crystal  space group  case  functional  remark  result  experimental value
PbMgSSe  Pmm2  -  DFT (PBEsol)  -  formation energy from the elements -0.7 eV/atom  -
GaP  F$\bar{4}$3m  fixed InP cell  PBEsol+D3(BJ)  -  theoretical band gap E$_{g}$ 0.3 eV  unstrained GaP (phase not stated): band gap 2.26 eV (near room temperature)
ZrTiSe$_{4}$  P$\bar{4}$m2  -  SevenNet-l3i5 (machine-learned potential)  -  atomic volume 23 Å^3/atom  ZrTiSe4 (P2/m): volume 23.13 Å³/atom (diffraction)
trigonal K$_{2}$GeF$_{6}$  -  -  DFT (PBEsol)  -  electron band mass 0.66 mₑ  -
Ga$_{3}$AlP$_{4}$  P3m1  fixed Ga$_{3}$AlAs$_{4}$ cell  GLLB-SC  -  m$_{h}$* (harmonic average over directions) 0.276 mₑ  -
PtNiSn$_{2}$  P$\bar{3}$m1  -  DFT (PBE)  -  D$_{calc}$ 10.62 g/cm^3; average nearest-neighbor distance ⟨d$_{NN}$⟩ 2.655 Å; length of lattice vector a 4.094 Å; c-axis length 5.289 Å; mean distance between the platinum site and the 8 closest atoms 2.727 Å  -
rhombohedral BiFeO$_{3}$  -  +1% [0001] uniaxial strain  DFT (PBEsol)  not the ground state; doubtful  atomic volume 12 Å^3/atom  unstrained BiFeO3 (R3c): volume 12.40 Å³/atom (10 K, diffraction)
V$_{2}$O$_{2}$Se  I4$_{1}$md  P = 3 GPa  DFT (LDA)  -  average DOS within approximately ±0.2 eV of the Fermi level 0.844 states/eV per atom; near-E$_{F}$ spin polarization 8.94 %; maximum spin magnetic moment on a single atom 0.737 μB  -
Ni$_{4}$TiPbO$_{8}$  F$\bar{4}$3m  -  DFT (PBEsol)  not the ground state; without LO-TO splitting  ω$_{max}$(Γ) 638 cm⁻¹  -
beta-Li$_{3}$Sb  -  (111) in-plane biaxial strain of +1.2%  DFT (PBE)  -  m$_{h}$* (harmonic average over directions) 0.273 mₑ; strain energy 1.265 meV atom⁻¹; mean in-plane stress (negative in compression) 1.098 GPa  -
Cu3Au-type PdAu$_{3}$  -  -  DFT (r2SCAN)  -  C44 30.26 GPa; VRH Poisson's ratio 0.441; longitudinal wave velocity of the polycrystalline aggregate 3.295 km/s; polycrystalline transverse sound velocity 1.068 km/s; elastic Debye temperature θ$_{D}$ 141.3 K  -
Ti  P6/mmm  -  GFN1-xTB (tight binding)  -  E − E$_{hcp}$ 153.8 meV atom⁻¹  -
GaSbSTe$_{2}$  -  2D sheet  PBE+SOC  doubtful  IP 5.5 eV  -
14H-SiC  -  -  DFT (LDA)  -  theoretical E$_{g}$ (direct) 2.939 eV  SiC (cubic, F-43m): smallest direct gap 6.0 eV (300 K)
w-BN  -  (10$\bar{1}$0) in-plane biaxial strain of +1%  PET-OMat-S (machine-learned potential)  -  atomic volume 6 Å^3/atom  unstrained BN (F-43m): volume 5.91 Å³/atom (diffraction)
Ni$_{2}$SeS  P$\bar{6}$m2  +3% [1$\bar{1}$00] uniaxial strain  SevenNet-l3i5 (machine-learned potential)  -  strain energy -0.363 meV atom⁻¹; axial stress under uniaxial loading (tensile positive) -0.491 GPa  -